First-principles data

| Crystal | Symmetry | Case | expt. | Functional | Remark | Result |
|---|---|---|---|---|---|---|
| zircon-type dysprosium arsenate | - | - | volume = 13.10 Å³/atom (diffraction) | r²SCAN | - | average volume per atom 13.1 Å³ per atom |
| MgFeIr | Imma | (001) surface, slab: large | - | r²SCAN | - | ΔE_N* (r2SCAN) -0.77 eV; ΔE_O* (r2SCAN) -1.67 eV; E_ads(N) − E_ads(O) (r2SCAN) 0.90 eV |
| BaSi2O5 | Cmce | - | BaSi2O5 (Pnma): volume = 15.05 Å³/atom (diffraction) | HSE | - | average volume per atom 11.2 Å³ per atom |
| K4Bi2O5 | P-1 | (01-1) surface | - | the study of adsorption in HSE06+D4 (starting from r2SCAN's structures) | at this coverage | ΔE_ads of H (HSE06-D4) 0.35 eV |
| La36W5AsO72 | P-1 | - | - | r²SCAN | - | D_calc 6.51 g/cm3; decomposition energy (negative if stable) 20 meV/atom; cohesive energy per atom 6.86 eV/atom |
| Tl2Mn3F8 | C2/m | - | - | r2SCAN+U | - | bulk modulus B0 38 GPa |
| Ti2Mn4Al3 | I4/mmm, tetragonal | - | - | r²SCAN | - | bulk modulus B0 82 GPa |
| TiS2 | R-3m | interstitial Br | - | a hydrogen-like model (on r2SCAN+rVV10's band mass) | a hydrogen-like estimate | donor level below the CBM 0.00 eV |
| full-Heusler ScCo2Ga | - | - | - | r²SCAN | - | spin polarization of the current (negative for minority spin) 0.00 %; ħω_p (minimum over directions) 3.51 eV; plasma frequency maximized over polarization directions 3.51 eV; resistivity–MFP product 17.3 10⁻¹⁶ Ω m²; best-axis resistivity scaling figure of merit ρ0 × λ 17.3 10⁻¹⁶ Ω m²; (ρλ)_max (worst axis) 17.3 10⁻¹⁶ Ω m² |
| Pd6Cu7 | P63/mmc, hexagonal | - | - | r²SCAN | - | ΔHf -0.09 eV/atom |
| (131)-oriented Ti4Ta2Nb5 surface | P-1, triclinic | - | - | r²SCAN | - | work function φ 3.51 eV |
| (0001)-oriented Ca3Pt2 surface | R-3, rhombohedral | - | - | r²SCAN | - | surface energy 0.79 J/m² |
| FeSn3 | Cmce | - | - | r²SCAN | - | ΔHf 0.16 eV/atom |
| AgMg2InTe4 | I-42m, tetragonal | - | - | HSE | - | magnetic moment 0.00 μB per atom |
| CrPt2 | I4/mmm | - | - | r²SCAN | - | D_calc 16.82 g/cm3; decomposition energy (negative if stable) -31 meV/atom; cohesive energy per atom 5.34 eV/atom; D(EF) 0.56 per eV per atom |
| LiAu3Ga | P21/m, monoclinic | - | - | r²SCAN | - | D_calc 13.83 g/cm3; decomposition energy (negative if stable) 13 meV/atom; cohesive energy per atom 3.26 eV/atom; D(EF) 0.24 per eV per atom |
| RbYMnWO6 | P21 | - | - | r2SCAN+U | - | average volume per atom 14.2 Å³ per atom |
| LaYO2(O2) | Cm, monoclinic | - | - | r²SCAN | - | D_calc 5.71 g/cm3; decomposition energy (negative if stable) 29 meV/atom; cohesive energy per atom 6.38 eV/atom |
| (11-20)-oriented platinum cobaltate delafossite surface | - | spin polarization neglected | - | r²SCAN | - | surface energy 2.02 J/m² |
| Li2PdAl | F-43m, cubic | - | volume = 13.72 Å³/atom (diffraction) | GGA-PBEsol | - | average volume per atom 13.7 Å³ per atom |
| zinc-blende aluminum arsenide | - | - | - | RPA on RPBE's orbitals, for r2SCAN+rVV10's lowest face | - | RPA surface energy 0.97 J/m² |
| CsHg4Ga5Se12 | P1 | - | - | r2SCAN+rVV10 | - | average volume per atom 26.9 Å³ per atom |
| (001)-oriented MgAg6Zn6 surface | Immm, orthorhombic | - | - | RPBE | - | DFT-RPBE adsorption energy Ead of molecularly adsorbed O2 -1.12 eV |
| CoZr32Te31 | Cm | - | - | r²SCAN | - | D_calc 7.29 g/cm3; decomposition energy (negative if stable) 62 meV/atom; cohesive energy per atom 4.97 eV/atom; D(EF) 0.37 per eV per atom |